Simulation summary

HSE06 hybrid DFT predicts that Ba2 La1 O6 Ru1 (P-1) (at a pressure of 4 GPa) (remark: not the ground state) has a maximum spin magnetic moment on a single atom of 1.867 Bohr magnetons. In experiments on Ba2 La1 O6 Ru1 (P-1) at ambient pressure, the ordered moment is 1.96 μB (powder, for Ru, neutron diffraction).

MACE-MPA-0 (machine-learned potential) gives As3 B3 In1 Sb1 (Pm) a formation energy per atom of 0.25 eV/atom.

rVV10 gives LuSbI6 (C2) (+2% biaxial strain in the (001) plane, other dimensions held) an E(ε) − E(0) of 3.567 meV atom⁻¹ and an average of the two in-plane principal stresses (tension taken as positive) of 0.646 GPa.

DFT-LDA predicts that BaLaPd2As2 (P-3m1) has a computed VBM–CBM gap of 0.00 eV.

GGA-PBEsol gives F6 Fe1 Ni1 (R-3) (remark: without LO-TO splitting) a highest Γ-point phonon frequency of 507 1/cm.

HSE06+D3(BJ) predicts that Ga6 S1 Se5 (P3m1) (at a pressure of 6 GPa) has a computed lowest direct bandgap of 2.046 eV.

HSE06 hybrid DFT predicts that ordered Ba0.25Sr0.75CuSb (C2/m) (remark: doubtful) has a computed lowest direct bandgap of 0.470 eV.

r2SCAN meta-GGA gives pyrite-type GeO2 an orientationally averaged electronic relative permittivity εr,∞ of 4.867, a zero-frequency electronic refractive index (directional average) of 2.206 and an extraordinary minus ordinary refractive index of 0.000. Measurements on GeO2 (P42/mnm) find an electronic permittivity of 4.4 (along c). Measurements on GeO2 (amorphous) find a refractive index of 1.6 (glass). Measurements on GeO2 (hexagonal, P3121) find a size of the birefringence of 0.04.

DFT-LDA predicts that O8 Pt3 (R-3) has a density of electronic states g(E) within roughly 0.4 eV on either side of the Fermi level of 0.644 states/eV per atom.

GGA-PBEsol predicts that Se3 Sn1 Te1 Zn2 (Cm) has a transverse sound velocity vt of the polycrystalline aggregate of 1.967 km s⁻¹ and a ΘD (elastic) of 219.2 K.

GGA-PBEsol gives ZrIn3 (Fmmm) a volume per atom of 21.8 Å^3/atom.

GGA-PBEsol predicts that 2H-GeC has a volume per atom of 11.9 Å^3/atom.